DFT results

Experiment gives HCl (Cmc21) a density of 1.507 g/cm³ (rhombic, 81 K). According to r2SCAN+rVV10, hydrogen chloride phase III has a theoretical density of 1.68 g/cc, a formation energy ΔE_cp relative to the most competing phases of -356 meV atom⁻¹ and an E_coh of 2.46 eV/atom.
According to HSE06 hybrid DFT, Cd(OH)Cl (space group P63mc) has a computed minimum direct band gap of 4.05 eV.
Experimentally, LaRu2Al2B (P4/mmm) has a volume of 16.73 Å³/atom (295 K, diffraction). At the r2SCAN+rVV10 level, LaRu2Al2B (space group P4/mmm) shows a mean atomic volume of 16.7 Å³ per atom.
At the r2SCAN meta-GGA level, trigonal MoAl11 (space group P-31m, No. 162) shows a magnetic moment per atom of 0.00 μB per atom.
According to r2SCAN+D4, rhombohedral Li2BiCuI6 (space group R3, No. 146) has a mean atomic volume of 34.9 Å³ per atom.
According to r2SCAN+rVV10, orthorhombic vanadium antimonate (space group Pna2_1, No. 33) has a magnetic moment per atom of 0.00 μB per atom.
As measured, Li2B4O7 (I41cd) has an optical gap of 7.3 eV (absorption edge). At the HSE06 hybrid DFT level, tetragonal LB4 (space group I4_1cd, No. 110) shows a computed bandgap of 7.76 eV.
According to r2SCAN+rVV10, trigonal sodium yttrium tetrafluoride (space group P3, No. 143) has a computed minimum direct band gap of 8.60 eV.
At the r2SCAN meta-GGA level, monoclinic TcAlGe (space group C2/m, No. 12) (remark: or more) shows a largest principal effective mass of holes of 50 m_0.
At the r2SCAN meta-GGA level, tetragonal BaPbMo2O8 (space group I-4, No. 82) shows a theoretical density of 5.80 g/cc, a formation energy ΔE_cp relative to the most competing phases of 6 meV atom⁻¹ and an E_coh of 5.60 eV/atom.
According to r2SCAN meta-GGA, monoclinic FePSe (space group P2_1/c, No. 14) has an E_f of -0.27 eV/atom.
According to DFT (PBEsol), cubic LiCaF3 (space group Pm-3m, No. 221) has an optical permittivity ε_opt of 2.49, a lowest zone-centre optical mode frequency of -81 cm-1 and a highest phonon frequency at Γ with the non-analytical term correction of 656 cm-1.
According to r2SCAN meta-GGA, AgPbSeBr (space group P3m1) has a theoretical density of 6.54 g/cc, a formation energy ΔE_cp relative to the most competing phases of 49 meV atom⁻¹ and an E_coh of 2.95 eV/atom.
According to the Bethe-Salpeter equation (on r2SCAN's bands), cubic LiSr2MnH6 (space group Fm-3m, No. 225) has a S_1 exciton binding energy (BSE) of 1.164 eV, an energy difference ΔE between the first non-dark singlet state and the lowest singlet state of 871 meV and an energy of the lowest singlet exciton relative to the lowest triplet of 439.7 meV.
At the r2SCAN meta-GGA level, orthorhombic LaYAu2 (space group Amm2, No. 38) shows a mean atomic volume of 25.8 Å³ per atom.
Experimentally, AgBiS2 (P-3m1) has a volume of 22.79 Å³/atom (diffraction). At the r2SCAN meta-GGA level, rhombohedral silver bismuth sulphide (space group R-3m, No. 166) shows a mean atomic volume of 22.3 Å³ per atom.
At the r2SCAN meta-GGA level, trigonal caesium hydroxide (space group P3m1, No. 156) shows a theoretical density of 3.75 g/cc, a formation energy ΔE_cp relative to the most competing phases of 69 meV atom⁻¹ and an E_coh of 3.29 eV/atom.
At the r2SCAN+rVV10 level, CsCaP (space group P4/nmm) shows a highest Γ-point phonon frequency without LO–TO splitting of 251 cm-1, a Raman shift of the most intense peak of 70 cm-1, a differential Raman cross-section per unit volume of the most intense peak above 50 cm⁻¹ of 603.7 10⁻⁹ per cm and steradian, a combined scattering efficiency of all Raman peaks above 50 cm⁻¹ (longitudinal optical phonons omitted) of 1142.1 10⁻⁹ per cm and steradian and a contribution of the strongest Raman mode to the total peak area above 50 cm⁻¹ (without longitudinal optical modes) of 53 %.
At the r2SCAN+U level, orthorhombic Ni3MnO4 (space group Cmmm, No. 65) shows an average linear thermal expansivity at T = 300 K from a full QHA calculation with r2SCAN+U of 10.4 ppm/°C and a proportion of the positive part of the thermal expansion coefficient α at 300 K cancelled by phonons with Grüneisen parameter γ < 0, from r2SCAN with a Hubbard U correction of 0.0 %.
At the HSE06 hybrid DFT level, monoclinic RbLaPdO3 (space group C2/m, No. 12) shows a computed bandgap of 2.14 eV.
According to r2SCAN+D4, trigonal Mo2PoO8 (space group P-3m1, No. 164) has a mean atomic volume of 14.5 Å³ per atom.
According to r2SCAN meta-GGA, cubic HfCo3 (space group Pm-3m, No. 221) has a spin polarisation P of the electric current of -45 %, a smallest unscreened plasma frequency for any polarisation direction of 4.57 eV, an ω_p (maximum over directions) of 4.57 eV, a resistivity × mean free path (ρλ) of 9.1 10⁻¹⁶ Ω m², a (ρλ)_min (best transport axis) of 9.1 10⁻¹⁶ Ω m² and a ρ × λ (worst-case axis) of 9.1 10⁻¹⁶ Ω m².
At the r2SCAN+rVV10 level, TlCuMgTe2 (space group I-4m2) shows a lowest optical phonon frequency of 29 cm-1, a highest phonon frequency at Γ with the non-analytical term correction of 298 cm-1 and a frequency of Tl vibrating in phase with its periodic images of 34 cm-1.
Measurements on CsSnCl3 (Pm-3m) find a band gap of 2.83 eV (cubic perovskite, powder, 300 K, UV-visible diffuse reflectance). At the HSE06 hybrid DFT level, cubic CsSnCl3 (space group Pm-3m) shows a computed minimum direct band gap of 1.14 eV.
According to r2SCAN meta-GGA, hexagonal SrAgPb (space group P-6m2, No. 187) has a mean atomic volume of 28.7 Å³ per atom.
At the r2SCAN+rVV10 level, orthorhombic Ca2Ir2Ge (space group Immm, No. 71) shows a spectral bandwidth of optical hyperbolicity of 0.00 eV, a chroma C* of 7, a CIELAB L* of 72, an a* (CIE 1976 L*a*b*) of 2, a CIELAB b* of 6 and a minimum plasma energy over polarizations of 2.64 eV.
At the PBEsol, quasi-harmonic to first order level, hexagonal La3TiSb5 (space group P6_3/mcm, No. 193) shows an average linear thermal expansion coefficient from 300 to 1000 K calculated with PBEsol of 13.4 ppm/°C, an α_L (directional mean, 300 K, PBEsol) of 13.1 ppm/°C, a mode-averaged Grüneisen parameter at 300 K calculated with the PBEsol functional of 1.73 and a thermal pressure coefficient αK_T at 300 K (PBEsol) of 2.63 MPa/K.
According to r2SCAN+D3, tetragonal barium diazenide (space group I4/mmm, No. 139) has a magnetic moment per atom of 0.00 μB per atom.
At the r2SCAN, from the optical spectrum level, ZrRu2Be (space group Fm-3m) (wavelength: 633, thickness: 10) shows a free-carrier plasma energy of 5.06 eV.
According to r2SCAN+rVV10, cubic caesium orthovanadate (space group I-43m, No. 217) has a theoretical density of 4.55 g/cc, a formation energy ΔE_cp relative to the most competing phases of 105 meV atom⁻¹ and an E_coh of 4.64 eV/atom.
According to r2SCAN meta-GGA, orthorhombic Pt2AlTaO8 (space group Immm, No. 71) has a theoretical density of 9.44 g/cc, a formation energy ΔE_cp relative to the most competing phases of 50 meV atom⁻¹ and an E_coh of 5.67 eV/atom.
When Au2S (Pn-3m) is measured, the volume is 21.09 Å³/atom (diffraction). According to r2SCAN+rVV10, orthorhombic digold sulfide (space group Pbcm, No. 57) has a mean atomic volume of 23.2 Å³ per atom.